{"compound": "SnO2", "space_group": "P42/nmc", "method": "DFT-PBE", "remark": "doubtful", "average volume per atom [Å³/atom]": 11.9, "measured": "SnO2 (P42/mnm): volume 11.91 Å³/atom (diffraction)"}
{"compound": "CuPt-ordered In2AsSb", "space_group": "R3m", "method": "CHGNet 0.3.0 (machine-learned potential)", "average volume per atom [Å³/atom]": 32.7}
{"compound": "Cu3O4", "space_group": "I41/amd, No. 141", "method": "DFT-r2SCAN", "average volume per atom [Å³/atom]": 10.4}
{"compound": "Au2TiMoO6", "space_group": "P4/mmm, No. 123", "method": "DFT-PBE", "average volume per atom [Å³/atom]": 12.1}
{"compound": "NiAl", "space_group": "R-3m, No. 166", "method": "MACE-MPA-0 (machine-learned potential)", "average volume per atom [Å³/atom]": 13.1, "measured": "NiAl (Pm-3m): volume 11.96 Å³/atom (diffraction)"}
{"compound": "Na2CO3", "space_group": "C2/m, No. 12", "method": "PET-OMat-S (machine-learned potential)", "average volume per atom [Å³/atom]": 12.0, "measured": "volume 11.52 Å³/atom (diffraction)"}
{"compound": "AgNi2Al", "space_group": "F-43m, No. 216", "system": "external pressure of 3 GPa", "method": "DFT-PBE", "average volume per atom [Å³/atom]": 13.0}
{"compound": "Mg3Zr3Tl2", "space_group": "Amm2, No. 38", "method": "DFT (LDA)", "average volume per atom [Å³/atom]": 21.0}
{"compound": "CoNi3Si8", "space_group": "Cmmm", "system": "+0.5% biaxial strain in the (001) plane", "method": "DFT-PBEsol", "average volume per atom [Å³/atom]": 12.9}
{"compound": "Li2O", "space_group": "Fm-3m, No. 225", "method": "DFT-r2SCAN", "average volume per atom [Å³/atom]": 7.9, "measured": "volume 8.18 Å³/atom (diffraction)"}
{"compound": "KLiCu2Br6", "space_group": "I-4m2, No. 119", "system": "external pressure of 1.5 GPa", "method": "PET-OMat-S (machine-learned potential)", "average volume per atom [Å³/atom]": 26.2}
{"compound": "MgZnO2", "space_group": "R-3m", "system": "-1.6% uniaxial strain along [1-100]", "method": "PET-OMat-S (machine-learned potential)", "average volume per atom [Å³/atom]": 9.9}
{"compound": "Hf3Ti4N7", "space_group": "R-3m, No. 166", "system": "external pressure of 4 GPa", "method": "SCAN", "average volume per atom [Å³/atom]": 10.2}
{"compound": "AuGaSSe", "space_group": "Cm", "system": "-1% biaxial strain in the (001) plane", "method": "PBE+D3(BJ)", "average volume per atom [Å³/atom]": 21.2}
{"compound": "Sn3Si2GeO12", "space_group": "P1, No. 1", "method": "SevenNet-0 (machine-learned potential)", "average volume per atom [Å³/atom]": 16.1}
{"compound": "CuAu-ordered GaAlN2", "method": "PET-MAD-S 1.6 (machine-learned potential)", "average volume per atom [Å³/atom]": 10.9}